Calculated properties

crystal & space group & functional & remark & result & experiment \\
\hline
tetragonal Bi2O2Se & I4/mmm, tetragonal & r²SCAN & - & lattice constant a 3.895 Å; lattice parameter c 12.293 Å & a = 3.886, c = 12.207 Å (high-resolution X-ray diffraction) \\
NaCl-type CaSe & - & r²SCAN+D4 & - & lattice constant a 5.917 Å & a = 5.91 Å (rocksalt) \\
cubic perovskite SrGeO3 & - & optB86b-vdW & - & lattice constant a 3.823 Å & - \\
tetragonal Hf2Au & I4/mmm, tetragonal & B3LYP & - & lattice constant a 3.267 Å; lattice parameter c 11.885 Å & a = 3.231, c = 11.606 Å (X-ray powder diffraction) \\
tetragonal LaB4 & P4/mbm, tetragonal & PBE0 & - & lattice constant a 7.293 Å; lattice parameter c 4.170 Å & a = 7.324, c = 4.181 Å \\
ZnIn2Te4 & I-4 & revPBE & - & lattice constant a 6.341 Å; lattice parameter c 12.800 Å & a = 6.122, c = 12.24 Å (defect chalcopyrite, 298 K) \\
benitoite (BaTiSi3O9) & - & BLYP & - & lattice constant a 6.768 Å; lattice parameter c 9.938 Å & a = 6.64, c = 9.795 Å (benitoite) \\
KZn4(BO3)3 & P2/c & HSE06+D3 & - & lattice constant a 6.839 Å; length of lattice vector b 4.973 Å; lattice parameter c 12.452 Å; β 92.53 deg & - \\
cubic CeB6 & Pm-3m, cubic & B3LYP & - & lattice constant a 4.149 Å & a = 4.141 Å (cubic hexaboride) \\
Ru2VSi & Fm-3m & r²SCAN & - & lattice constant a 5.896 Å & - \\
MnP-type NiSi & - & PBEsol & - & lattice constant a 5.122 Å; length of lattice vector b 3.341 Å; lattice parameter c 5.533 Å & a = 5.178, b = 3.331 Å (orthorhombic Pnma, Pnma setting, powder XRD, on the paper's own axes) \\
tetragonal CeC2 & - & PBE & - & lattice constant a 3.771 Å; lattice parameter c 6.314 Å & a = 3.878, c = 6.488 Å \\
Cu3N & Pm-3m & MS2 & - & lattice constant a 3.775 Å & a = 3.814 Å (diffraction) \\
NaCl-type ThN & - & r²SCAN & - & lattice constant a 5.170 Å & a = 5.16 Å (NaCl type) \\
wurtz-stannite Cu2MgSiS4 & - & BEEF-vdW & - & lattice constant a 7.615 Å; length of lattice vector b 6.519 Å; lattice parameter c 6.257 Å & a = 7.563, b = 6.448, c = 6.179 Å (single crystal, single-crystal X-ray diffraction, on the paper's own axes) \\
PbVO3Cl & Pnma & PBEsol & - & lattice constant a 10.087 Å; length of lattice vector b 5.247 Å; lattice parameter c 7.114 Å & a = 10.03, b = 5.273, c = 7.173 Å (295 K, powder X-ray diffraction, on the paper's own axes) \\
rhombohedral B4C & - & PBE & - & lattice constant a 5.643 Å; lattice parameter c 12.109 Å & a = 5.599, c = 12.075 Å (rhombohedral) \\
orthorhombic TiPd martensite & - & r²SCAN+D3 & - & lattice constant a 4.488 Å; length of lattice vector b 2.801 Å; lattice parameter c 4.840 Å & a = 4.55 Å (powder, X-ray diffraction, on the paper's own axes) \\
LiN3 & C2/m & HSE06+D3 & - & lattice constant a 5.496 Å; length of lattice vector b 3.280 Å; lattice parameter c 4.841 Å; β 105.47 deg & a = 5.627, b = 3.319, c = 4.979 Å (on the paper's own axes) \\
alpha-Ti & - & optB88-vdW & - & lattice constant a 2.920 Å; lattice parameter c 4.620 Å & a = 2.951, c = 4.685 Å (hexagonal) \\
zinc-blende BeSe & F-43m & r²SCAN0 & - & lattice constant a 5.146 Å & a = 5.139 Å (sphalerite, 298 K) \\
orthorhombic Ag8SnSe6 & - & PBE+D3 & it relaxed far from the starting structure & lattice constant a 7.945 Å; length of lattice vector b 7.718 Å; lattice parameter c 10.905 Å & a = 7.917, b = 7.822, c = 11.045 Å (diffraction, on the paper's own axes) \\
alpha-GaN & - & r²SCAN+rVV10 & - & lattice constant a 3.176 Å; lattice parameter c 5.173 Å & a = 3.188, c = 5.183 Å (wurtzite) \\
orthorhombic As2O5 & P212121, orthorhombic & optB88-vdW & - & lattice constant a 4.701 Å; length of lattice vector b 8.507 Å; lattice parameter c 8.786 Å & a = 4.626, b = 8.45, c = 8.646 Å (diffraction, on the paper's own axes) \\
Ca3Ga3TaSi2O14 & P321 & RPBE & - & lattice constant a 8.316 Å; lattice parameter c 5.070 Å & a = 8.098, c = 4.977 Å (single crystal, 100 K, single-crystal X-ray diffraction) \\
monoclinic InSb2S4Cl & C2/m, monoclinic & PBE+D3 & - & lattice constant a 19.703 Å; length of lattice vector b 3.857 Å; lattice parameter c 11.359 Å; β 118.13 deg & a = 19.877, b = 3.852, c = 11.484 Å (293 K, X-ray diffraction, on the paper's own axes) \\
GdAg2 & I4/mmm & vdW-DF3-opt2 & - & lattice constant a 3.734 Å; lattice parameter c 9.279 Å & a = 3.728, c = 9.296 Å (MoSi2 type, X-ray diffraction) \\
rhombohedral GdFe3(BO3)4 & R32, rhombohedral & rev-vdW-DF2 & - & lattice constant a 9.610 Å; lattice parameter c 7.595 Å & a = 9.52, c = 7.544 Å (297 K, diffraction) \\
orthorhombic CsYHgSe3 & Cmcm, orthorhombic & r²SCAN+D4 & - & lattice constant a 4.252 Å; length of lattice vector b 15.985 Å; lattice parameter c 11.077 Å & a = 4.223, b = 15.839, c = 10.997 Å (153 K, diffraction, on the paper's own axes) \\
sinoite (Si2ON2) & - & LAK & - & lattice constant a 8.871 Å; length of lattice vector b 5.502 Å; lattice parameter c 4.864 Å & a = 8.843, b = 5.473, c = 4.835 Å (on the paper's own axes) \\
CdSc2S4 thiospinel & - & HSEsol & - & lattice constant a 10.673 Å & a = 10.733 Å (spinel) \\
wolframite-type MnMoO4 & P2/c, monoclinic & r²SCAN0 & - & lattice constant a 4.798 Å; length of lattice vector b 5.744 Å; lattice parameter c 4.918 Å; β 90.58 deg & - \\